| formula | space group | case | experiment | functional | remark | result |
|---|---|---|---|---|---|---|
| Zn<sub>2</sub>TlCsSb<sub>2</sub> | P-3m1 | neutral Zn vacancy, supercell size: 24 atoms, reference: pure elements | - | vdW-DF-C09 | doubtful: it includes the strain energy of another functional's geometry | E<sub>form</sub> 1.2 eV |
| orthorhombic perovskite scandium chromite(0 0 1) slab | - | 10.0 Å slab | - | r²SCAN+rVV10 | not the ground state | net magnetic moment μ 0.6 μ_B/atom |
| In3Al2N4As | Cm | B substituting for Al (next to 1 N), 1 in 6 | - | r²SCAN+SOC | - | DOS near E<sub>F</sub> (about ±0.4 eV) 0.047 states/eV per atom |
| Zr3Fe2Si3 | Cmcm | - | - | r²SCAN+SOC | - | DOS near E<sub>F</sub> (about ±0.4 eV) 0.761 states/eV per atom |
| keatite (silica) | - | - | a = 7.456, c = 8.604 Å (keatite, tetragonal) | PBEsol | - | unit-cell edge length a 7.534 Å; lattice constant c 9.017 Å |
| Cu3Au-type Ir<sub>3</sub>Nb | - | Ti-on-Ir substitution, 1-in-24 replacement | - | HSE06 | - | DOS near E<sub>F</sub> (about ±0.4 eV) 0.301 states/eV per atom |
| Ni3N | P6322 | Mn substituting for Ni, 1 in 18 | - | PBEsol | - | substitution energy E<sub>sub</sub> -0.4 eV |
| Ni<sub>12</sub>WRe<sub>2</sub> | I4/m | - | - | PBEsol | - | DOS near E<sub>F</sub> (about ±0.4 eV) 0.930 states/eV per atom; shear modulus (VRH average) 123.1 GPa; E<sub>VRH</sub> 320.9 GPa; C<sub>11</sub> 398.9 GPa; C<sub>12</sub> 192.3 GPa; C<sub>13</sub> 223.9 GPa |
| Au5Ag4Zn4 | I4/m | - | - | PBEsol | - | DOS near E<sub>F</sub> (about ±0.4 eV) 0.284 states/eV per atom; shear modulus (VRH average) 26.05 GPa; E<sub>VRH</sub> 73.49 GPa; C<sub>11</sub> 157.7 GPa; C<sub>12</sub> 123.7 GPa; C<sub>13</sub> 127.2 GPa |
| ZnPd<sub>14</sub>As | Amm2 | Ag-on-Pd substitution (site 1 of 7), 1-in-28 replacement | - | PET-OMAD-S (machine-learned potential) | - | substitution energy E<sub>sub</sub> -0.1 eV |
| CsKZn2As2 | P-3m1 | (11-20) surface, 6.3 Å film | - | r2SCAN | - | calculated band gap 1.2 eV |
| Sr2Ag4SbAs3 | P-4m2 | neutral As vacancy (8-fold site), 30-atom cell, from the pure elements | - | r2SCAN | - | E<sub>form</sub> 0.1 eV |
| RuCo4Ni | Amm2 | (010) surface, 7.5 Å film | - | r2SCAN | doubtful | surface energy σ 2.4 J m-2 |
| anatase (titanium dioxide) | - | - | smallest direct gap = 3.98 eV (anatase, experiment quoted from earlier work) | HSE06 | - | calculated E<sub>g</sub>^dir 4.035 eV |
| CuAu<sub>2</sub>Pd<sub>2</sub> | C2/m | Cd-on-Pd substitution (next to 7 Au, 3 Cu and 2 Pd), 12.5% Cd-doped | - | HSE03 | - | DOS near E<sub>F</sub> (about ±0.4 eV) 0.282 states/eV per atom |
| Zn4Al | R-3m | (10-11) surface, 9.6 Å film | - | HSE06 | doubtful: it includes the strain energy of another functional's geometry | surface energy σ 0.8 J m-2 |
| Ge<sub>3</sub>Bi<sub>10</sub>Se<sub>2</sub>Te<sub>21</sub> | P3 | close dopant pair | - | B3LYP | - | calculated width of the largest electronic gap close to E<sub>F</sub> 0.986 eV; calculated energy gap between occupied and unoccupied states 0.986 eV |
| GaTi<sub>2</sub>C MAX phase(10-10) slab | - | 13.2 Å slab | - | LDA | doubtful: it includes the strain energy of another functional's geometry | surface energy σ 3.0 J m-2 |
| Ga<sub>3</sub>ZnLa | P-1 | neutral Ga vacancy (5-fold site), supercell of 30 atoms | - | OFR2 | - | DOS near E<sub>F</sub> (about ±0.4 eV) 0.364 states/eV per atom |
| AgLa<sub>2</sub>F<sub>8</sub>(0 1 0) slab | C2/m | 11.3 Å slab | - | r2SCAN | - | surface energy σ 0.5 J m-2 |
| Nb | P63/mmc | - | Nb (Im-3m): volume = 18.07 Å³/atom (diffraction) | EAM (force field) | - | volume per atom 19 Å³ per atom |
| Al7NAs6 | R3 | neutral Al vacancy (site 3 of 3), 42-atom cell | - | TASK | doubtful: the moment doesn't fit the electron count, so bands are partly filled on this k-mesh | total spin moment per cell 1.5 Bohr magnetons; maximum site-projected spin moment 0.273 Bohr magnetons |
| magnesium germanium nitride (MgGeN<sub>2</sub>) | P2<sub>1</sub>/c | (0 1 0)-oriented surface, 9.8 Å slab | - | HSE12 | doubtful: it includes the strain energy of another functional's geometry | surface energy σ 1.6 J m-2 |
| InCu<sub>2</sub>Mg(1 1 0) slab | Fm-3m | 4.4 Å slab | - | HSE06 | doubtful: it includes the strain energy of another functional's geometry | surface energy σ 0.9 J m-2 |
| TaLaSi<sub>3</sub>(11-20) slab | P6<sub>3</sub>/mmc | 6.2 Å slab | - | HSE06 | doubtful: it includes the strain energy of another functional's geometry | surface energy σ 1.7 J m-2 |
| HfZrSe3Te | C2/m | - | - | HSE06+D3 | - | unit-cell edge length a 13.10 Å; lattice constant b 7.615 Å; lattice constant c 9.139 Å; ρ 6.415 g/cm^3; average nearest-neighbor distance 2.701 Å; β (conventional cell) 133.9 deg |
| Al<sub>3</sub>CuZr<sub>3</sub>Si<sub>2</sub> | P-62m | - | - | PET-MAD-S 1.6 (machine-learned potential) | without LO-TO splitting | highest Γ-point phonon frequency 340 cm⁻¹ |
| GaB<sub>2</sub>P<sub>2</sub>Sb(11-20) slab | P3m1 | 3.6 Å slab | - | HSE06 | - | calculated band gap 2.0 eV |
| Al<sub>4</sub>Mo | Cm | Fe-on-Al substitution (site 2 of 7), 1-in-24 replacement | - | MACE-MPA-0 (machine-learned potential) | - | substitution energy E<sub>sub</sub> 1.1 eV |
| B-niobium pentoxide | C2/c | vanadium-on-Nb substitution, 8.33% V-doped | undoped Nb2O5 (phase not stated): band gap = 3.4 eV (approximate) | r²SCAN+D3(BJ)-ATM+SOC | - | calculated width of the largest electronic gap close to E<sub>F</sub> 2.581 eV; calculated energy gap between occupied and unoccupied states 2.581 eV |
| In<sub>7</sub>As<sub>3</sub>Sb<sub>4</sub> | C2/m | Si-on-In substitution (next to 1 As and 5 Sb), 1-in-21 replacement | - | r²SCAN+SOC | - | DOS near E<sub>F</sub> (about ±0.4 eV) 0.458 states/eV per atom |
| ZnAgPS<sub>4</sub> | I-4 | - | - | PBEsol | - | bulk modulus B<sub>0</sub> 41 GPa |